DFT results

Within r2SCAN+rVV10, Bi$_3$CeTl$_4$S$_8$ (R$\bar{3}$m) is found to have a volume of 27.1 Å³/atom.
Within r2SCAN+rVV10, C18H20N4O6 (P-1) is found to have an electron density of states mass of 8.3 m_e, an effective density of conduction states at 300 K of 5.9e+20 per cm³, a distance to the next conduction band of 1.16 eV, a hole mass of 8.8 m_e, a hole density of states mass of 9.6 m_e and an effective density of valence states at 300 K of 7.5e+20 per cm³.
Within r2SCAN+rVV10, Pb$_2$AgKI$_6$ (R3) is found to have a calculated least direct gap of 2.60 eV and a calculated band gap with spin-orbit coupling of 1.54 eV.
Within r2SCAN+U, Co$_3$O$_5$B (Pbam) is found to have a bulk modulus of 189 GPa.
Within r2SCAN+U, MoCaLiF$_6$ (P4$_2$nm) is found to have an effective density of valence states at 300 K of 2.1e+21 per cm³, a distance to the next valence band of its spin of 0.00 eV and a distance to the valence top of the other spin of 2.88 eV.
PuCuBaTe$_3$ (Cmcm) was studied in r2SCAN+rVV10, where its hole mass (along c) equals 0.34 m_e and its hole mass (along a) equals 1.0 m_e.
Ac3Al4Sn2 (C2/m) was studied in r2SCAN, where its plasma frequency equals 3.18 eV, its rms Fermi velocity equals 5.94 ×10⁵ m/s, its resistivity times mean free path equals 29.7 ×10⁻¹⁶ Ω m², its lowest plasma frequency equals 2.58 eV, its highest plasma frequency equals 3.47 eV and its resistivity times mean free path along best axis equals 25.1 ×10⁻¹⁶ Ω m².
Within r2SCAN, CuPd$_5$Fe$_4$ (P4/mmm) is found to have a states at the Fermi level per eV per atom of its element (Fe 3d) of 0.89, a states at the Fermi level per eV per atom of its element (Pd 4d) of 0.24 and a states at the Fermi level per eV per atom of its element (Cu 3d) of 0.20.
Within r2SCAN, WZr$_3$N$_6$ (Cmc2$_1$) is found to have a gap slope with pressure of -13.5 meV/GPa, a calculated gap slope with log volume of 2.50 eV, a calculated least direct gap slope with log volume of 3.15 eV and a hydrostatic bulk modulus of 186 GPa.
Y$_5$Se$_5$S$_2$ (C2/m) was studied in r2SCAN+rVV10, where its nearest neighbours (Y–S) equals 2.68 Å and its nearest neighbours (Y–Se) equals 2.79 Å.
Within r2SCAN, Sr3IrC4 (C2/m) is found to have a shear modulus of 24.7 GPa, a Young's modulus of 65.1 GPa, a Poisson ratio of 0.32, a density of 5.53 g/cm³, a hydrostatic bulk modulus of 58.4 GPa and a universal anisotropy index of 4.2.
wolframite-type magnesium molybdate (P2/c) was studied in r2SCAN, where its calculated band gap equals 2.91 eV. In the lab, MgMoO4 (C2/m) shows an optical gap of 4.97 eV (the energy at which the edge's Urbach tails converge, from 100 to 500 K, by optical absorption, on a single crystal).
BaIr2Al2 (P4/nmm) was studied in r2SCAN, where its shear modulus equals 39.6 GPa, its Young's modulus equals 105 GPa, its Poisson ratio equals 0.32, its density equals 9.51 g/cm³, its hydrostatic bulk modulus equals 98.1 GPa and its universal anisotropy index equals 0.22.
Ga$_7$AgLa$_2$ (P4mm) was studied in r2SCAN, where its interband ε2 (0.5 eV) equals 74, its interband ε2 (0.75 eV) equals 60, its interband ε2 (1 eV) equals 54, its interband ε2 (1.25 eV) equals 38, its interband ε2 (1.5 eV) equals 33 and its interband ε2 (2 eV) equals 26.
Within r2SCAN, Ga$_2$Co$_7$Sc$_3$ (R$\bar{3}$m) is found to have a nearest neighbours (Co–Co) of 2.38 Å, a nearest neighbours (Co–Ga) of 2.43 Å, a nearest neighbours (Sc–Co) of 2.80 Å and a nearest neighbours (Sc–Ga) of 2.88 Å.
Am$_2$OI$_3$ (C2/m) was studied in r2SCAN+rVV10, where its magnetisation equals 0.79 T and its spin polarisation at Fermi level equals 100 %.
Zn$_2$CuSr (R3m) was studied in r2SCAN, where its elastic constant (C11) equals 124 GPa, its elastic constant (C12) equals 45.0 GPa, its elastic constant (C13) equals 16.3 GPa, its elastic constant (C33) equals 84.0 GPa, its elastic constant (C44) equals 9.6 GPa and its elastic constant (C14) equals 2.4 GPa.
Na2Tl3OsO6 (C2/m) was studied in r2SCAN, where its magnetisation equals 0.064 T and its spin polarisation at Fermi level equals 99 %.
K2NiSnO4 (C2) was studied in r2SCAN+U, where its formation energy equals -1.60 eV/atom.
Within r2SCAN, LaHfTa3O11 (C2) is found to have an electrons per atom (filled shells, Ta 5d) of 2.3, a band centre from the valence band top (filled shells, Ta 5d) of -3.80 eV, an electrons per atom (filled shells, O 2p) of 4.9 and a band centre from the valence band top (filled shells, O 2p) of -2.38 eV.
Within r2SCAN+rVV10, CuSbAsTe (R-3m) is found to have a wavelength (dip in reflectance) of 550 nm and a reflectance (dip in reflectance) of 29 %.
Sn$_2$Pd$_3$Ca$_2$ (R3m) was studied in r2SCAN, where its states at the Fermi level equals 0.58 per eV per atom.
CrFe$_4$Li$_3$O$_8$ (C2/m) was studied in r2SCAN+U, where its calculated least direct gap equals 0.48 eV.
GaInBa$_2$ (Amm2) was studied in r2SCAN, where its calculated band gap equals 0.00 eV.
Cu2HgSnS4 (I-42m) was studied in r2SCAN, where its electrons per atom (filled shells, Cu 3d) equals 9.7, its band centre from the Fermi level (filled shells, Cu 3d) equals -1.91 eV, its electrons per atom (filled shells, Hg 5d) equals 10, its band centre from the Fermi level (filled shells, Hg 5d) equals -7.38 eV, its electrons per atom (filled shells, Sn 5s) equals 1.3 and its band centre from the Fermi level (filled shells, Sn 5s) equals -9.12 eV.
Within r2SCAN, okayamalite (Ca$_2$SiB$_2$O$_7$) is found to have a hole mass (in the ab plane) of 6.5 m_e and a hole mass (along c) of 9.9 m_e.
Within r2SCAN, Mo$_3$W (Pm$\bar{3}$n) is found to have an elastic constant (C11) of 536 GPa, an elastic constant (C12) of 150 GPa and an elastic constant (C44) of 78.7 GPa.
Ti$_3$Dy$_2$Si$_4$ (P4$_1$2$_1$2) was studied in r2SCAN, where its formation energy equals -0.86 eV/atom.
Within r2SCAN+rVV10, PbYInBr6 (P-31c) is found to have a calculated band gap of 3.31 eV.
molybdenum oxytetrachloride (MoOCl$_4$) (P$\bar{1}$) was studied in r2SCAN + SOC, where its valence spin splitting equals 0.00 meV, its valence spin splitting coefficient α equals 0.00 eV Å, its conduction spin splitting equals 0.00 meV and its conduction spin splitting coefficient α equals 0.00 eV Å.
AlPt$_2$Ba$_2$ (C2/c) was studied in r2SCAN, where its plasma frequency equals 2.10 eV, its rms Fermi velocity equals 4.31 ×10⁵ m/s, its resistivity times mean free path equals 51.6 ×10⁻¹⁶ Ω m², its lowest plasma frequency equals 1.76 eV, its highest plasma frequency equals 2.55 eV and its resistivity times mean free path along best axis equals 36.8 ×10⁻¹⁶ Ω m².
cubic Laves phase Ni$_2$Pr was studied in r2SCAN, where its mean Bader basin volume (Pr) equals 18.6 Å³ and its mean Bader basin volume (Ni) equals 15.0 Å³.